DFT results

Q: What does DFT-r2SCAN give for MgTe [F-43m] (elements: metals)?
A: The ΔE for the lowest-energy site swap of two unlike atoms is 7.10 eV.

Task: estimate the DFT-r2SCAN result for TiNi3-type ThPd3 [P6_3/mmc, No. 194].
Answer: average volume per atom 18.5 A^3/atom

Task: estimate the DFT-r2SCAN result for VCrAlC [P-3m1, No. 164].
Answer: formation energy -0.35 eV/atom

Q: What does r2SCAN+rVV10 give for Na3Zn2O4 [Pnnm]?
A: The modulus of elasticity in shear is 39 GPa and the E-modulus is 98 GPa.

Task: estimate the r2SCAN+rVV10 result for AlGeP [Imm2].
Answer: modulus of elasticity in shear 52 GPa and E-modulus 128 GPa

Q: What does r2SCAN+U give for the (100) surface of V2SiO4 [Fd-3m]?
A: The E_ads(H) on an anion is -0.56 eV.

Task: estimate the DFT-r2SCAN result for Ta4GaB [Cmcm, No. 63].
Answer: formation energy -0.34 eV/atom

Task: estimate the r2SCAN+rVV10 result for CaZn(CO3)2 [R-3].
Answer: magnetic moment 0.00 μB/atom

Task: estimate the DFT-r2SCAN result for MgSn2O5 [Cmcm].
Answer: particle elongation (Gibbs–Wulff construction) 1.046, flatness of the minimum-surface-energy crystal shape 1.44, largest {hkl} Wulff area fraction 52 %, mean specific surface energy of the Wulff polyhedron 1.09 J/m2, formation energy E_f of 5 nm NPs -1.971 eV/atom and equilibrium morphology sphericity 0.87

Task: estimate the DFT-r2SCAN result for LuMg4Al3Cr4S16 (10-2) [P2/m, No. 10].
Answer: E_surf 1.03 J/m2

Q: What does r2SCAN+rVV10 give for AgMgInSe3 [P-4, No. 81]?
A: The formation energy is -0.81 eV/atom.

Task: estimate the r2SCANh result for Ag2ZnSiO4 [Pc, No. 7].
Answer: magnetic moment 0.00 μB/atom

Task: estimate the DFT-r2SCAN result for LaPr3Co8P8 [P4/mmm, No. 123] (remark: 4f moments left out; the magnetic order is undecided).
Answer: max. atomic moment 0.83 μB, μ_0M_s 0.24 T, magnitude of the spin polarisation of the Fermi-level density of states 11 % and energetic preference for ferromagnetism over the lowest-lying alternative ordering 0.0 meV per magnetic atom
Experiment gives LaPr3Co8P8 (alloy, I4/mmm) an ordered moment of 3.1 μB (for Pr, 4 K, powder neutron diffraction).

Q: What does DFT-r2SCAN give for spinel ZnCr2O4 (100)?
A: The r2SCAN energy change on adsorption of NH3 without dissociation is -1.45 eV.

Q: What does r2SCAN+rVV10 give for K2ZrO3 (010) [Pnma, No. 62]?
A: The E_surf is 0.58 J/m2.

Task: estimate the DFT-r2SCAN result for ScHfSi2 [Amm2].
Answer: particle elongation (Gibbs–Wulff construction) 1.09, flatness of the minimum-surface-energy crystal shape 1.09, largest {hkl} Wulff area fraction 65.6 %, mean specific surface energy of the Wulff polyhedron 1.58 J/m2, formation energy E_f of 5 nm NPs -0.618 eV/atom and equilibrium morphology sphericity 0.90

Q: What does DFT-HSE06 give for Mn3Nb6O11 [P-3m1, No. 164]?
A: The calculated lowest direct bandgap is 1.63 eV and the bandgap calculated with spin–orbit coupling (SOC) is 1.22 eV.

Q: What does DFT-r2SCAN give for Ta2Nb3Mo2 (10-10) [R-3m, No. 166]?
A: The work function φ is 3.83 eV.

Task: estimate the r2SCAN0 result for Cs24Pr7WO24 [Cm].
Answer: density 5.02 g cm⁻³ and decomposition energy (negative if stable) 134 meV/atom

Task: estimate the r2SCAN+rVV10 result for NiPSe3 [C2/m, No. 12].
Answer: magnetic moment 0.00 μB/atom

Task: estimate the r2SCAN+rVV10 result for BiSb3Te3 [R-3m].
Answer: ΔE for the lowest-energy site swap of two unlike atoms -0.01 eV

Q: What does DD-r2SCANH with spin-orbit coupling give for CsTaWO6 [Ima2, No. 46]?
A: The calculated bandgap energy is 5.22 eV.
As measured, CsTaWO6 (defect pyrochlore, Fd-3m) has an optical gap of 3.8 eV (powder, undoped).

Task: estimate the DFT-r2SCAN result for CuNb3O8 [P21/c].
Answer: average volume per atom 11.6 A^3/atom
In experiments on it, the volume is 11.67 Å³/atom (diffraction).

Task: estimate the r2SCAN+rVV10 result for Ca2SnBr6 (0001) [R-3m, No. 166].
Answer: ionization potential 6.55 eV